Cs2LiInCl6 (R-3m), -1.6% biaxial strain in the (0001) plane; HSE06@PBE; computed smallest valence-to-conduction band gap at the same k-point 4.754 eV
AlN (aluminum nitride), sheet; PBEsol; average in-plane Young's modulus of the sheet 112.8 N/m
Li4PdCdIn2 intermetallic (R3m); PET-OMAD-S (machine-learned potential) (remark: without LO-TO splitting); highest Γ-point phonon frequency 354 cm-1
Mg3SSeTe (Imm2); PBEsol; volumetric mass density 3.192 g/cm3; mean nearest-neighbour distance 2.559 Å; cell length a 4.272 Å; cell parameter along the b axis 4.275 Å; lattice parameter c 17.75 Å; ⟨d_NN⟩ (Mg site, 4-fold coordination) 2.603 Å
TiTaO4 (titanium tantalum oxide) (I-4m2), +2% [100] uniaxial strain; revPBE; density of states N(E) averaged over approximately E_F ± 0.2 eV 0.578 states/eV per atom; degree of spin polarisation around E_F 86.27 %; largest on-site spin moment 0.668 μB
ordered CuInSe0.5S1.5 (C2); PBEsol; cell volume per atom 21.5 A^3/atom
Cd2SiO4 (I4/mmm), on the lattice of Ca2SiO4; PBEsol; computed smallest valence-to-conduction band gap at the same k-point 1.719 eV
Sn2GeC (Pmm2); MS2; density of states N(E) averaged over approximately E_F ± 0.2 eV 0.277 states/eV per atom; average Fermi velocity 7.845 10⁵ m/s
ordered KAgSe0.5Te0.5 (P4mm); PBEsol; c33 44.17 GPa; c44 11.09 GPa; polycrystalline Poisson's ratio ν (Hill average) 0.297; longitudinal wave velocity of the polycrystalline aggregate 3.035 km/s; aggregate shear-wave velocity V_S 1.631 km/s; elastic Debye temperature θ_D 180.6 K
ZrS (P63/mmc); PBE; cell volume per atom 17.7 A^3/atom; vs measured: ZrS (P4/nmm): volume 19.88 Å³/atom (diffraction)
Ga5AlP6 (gallium aluminum phosphide) (Cm); PET-OMat-S (machine-learned potential); heat of formation -0.45 eV atom⁻¹
Lu2Ge2O5 (P-3m1), at 1.5 GPa; HSE06@PBE; computed smallest valence-to-conduction band gap at the same k-point 1.868 eV
Mg2MnNi intermetallic (P63cm); PBE; heat of formation 0.04 eV atom⁻¹
MnFe2 intermetallic (Fmmm); r²SCAN; net magnetic moment μ 1.82 μB/atom
MnPd3O4 (manganese palladium oxide) (Pm-3n); r²SCAN; largest on-site spin moment 4.580 μB
TaV4Si3 (tantalum vanadium silicide) (I4/mcm); PET-OMAD-S (machine-learned potential); VRH shear modulus G 105.5 GPa; Young's modulus (Voigt–Reuss–Hill average) 266.7 GPa; c11 394.2 GPa; c12 102.2 GPa; c13 100.4 GPa; c33 313.3 GPa
CoCrO4 (cobalt chromium oxide) (Pnma); PBEsol; largest on-site spin moment 0.586 μB
LiBa5V4O15 (lithium barium vanadium oxide) (P1); r²SCAN; net magnetic moment μ 0.04 μB/atom
GeSiN2O (Cm); r²SCAN; computed smallest valence-to-conduction band gap at the same k-point 4.483 eV
MoRu3 intermetallic (Pm-3m); PET-OMat-S (machine-learned potential); compression modulus 283 GPa
Ag5InSn2 intermetallic (Pmm2), +0.8% (010) biaxial strain; PBE; cell length a 4.912 Å; cell parameter along the b axis 6.317 Å; lattice parameter c 5.357 Å; volumetric mass density 8.907 g/cm3; mean nearest-neighbour distance 3.006 Å; shortest bond length from In to its first coordination sphere 3.001 Å
hexagonal NiSb, +1% (0001) biaxial strain; PET-MAD-S 1.6 (machine-learned potential); energy difference ΔE with respect to the unstrained lattice 1.773 meV per atom; mean biaxial stress (tension positive) 1.663 GPa
Ti3WIrCu5 intermetallic (Amm2), P = 6 GPa; r²SCAN; density of states N(E) averaged over approximately E_F ± 0.2 eV 0.616 states/eV per atom
NiAs (nickel arsenide) (Cmc21); PBEsol; cell length a 10.82 Å; cell parameter along the b axis 6.201 Å; lattice parameter c 4.963 Å; volumetric mass density 7.997 g/cm3; mean nearest-neighbour distance 2.361 Å; vs measured: a = 10.857, b = 6.268, c = 5.034 Å (diffraction, on the paper's own axes); NiAs (niccolite, P63/mmc): density 7.776 g/cm³ (298 K, X-ray diffraction)
WNbAl6 intermetallic (C2/m); PET-OMat-S (machine-learned potential); minimum optical phonon frequency ω_min at the Γ point (imaginary modes negative) 115.6 cm-1
ZrS2 (zirconium sulfide), sheet, lattice parameters set to SnS2 values; HSE06@PBE; computed band gap 2.25 eV
InGa2As3 (indium gallium arsenide) (Imm2), P = 1 GPa; PBEsol; cell volume per atom 24.0 A^3/atom
Al2Sn intermetallic (I4/mmm); PBE+D3(BJ); cell volume per atom 19.8 A^3/atom
ordered Al0.5Ga0.5As0.5P0.5 (Pmm2), -1.2% (010) biaxial strain; r²SCAN; orientationally averaged effective hole mass (harmonic average) 0.250 m0; energy difference ΔE with respect to the unstrained lattice 3.458 meV per atom; mean biaxial stress (tension positive) -2.175 GPa
Ba2FeNiO6 (P4/mmm); PBE; volumetric mass density 6.408 g/cm3; mean nearest-neighbour distance 2.119 Å; cell length a 3.960 Å; lattice parameter c 8.019 Å; ⟨d_NN⟩ (Fe site, 6-fold coordination) 1.951 Å
CO2 (P6222), P = 6 GPa; r²SCAN; computed smallest valence-to-conduction band gap at the same k-point 7.420 eV
MgZnO2 (P3m1); PBE (remark: without LO-TO splitting); highest Γ-point phonon frequency 516 cm-1